DFT results

* trigonal Sn2GeSe6 (No. 162), biaxially strained by -1.2% in the (0001) plane: LDA volume 23.6 Å³/atom
* cubic NiCo2S4 (No. 227), uniaxial [001] strain of +3%: PBEsol volume 14.1 Å³/atom
* orthorhombic BaPbO3, uniaxial [100] strain of -0.5%: PBE volume 16.4 Å³/atom; vs experiment: unstrained BaPbO3 (Imma): volume 15.44 Å³/atom (diffraction)
* KHg2 (Imma), +2.4% uniaxial strain along [100]: PBE (remark: doubtful) volume 34.7 Å³/atom; vs experiment: unstrained KHg2 (Imma): volume 30.55 Å³/atom (diffraction)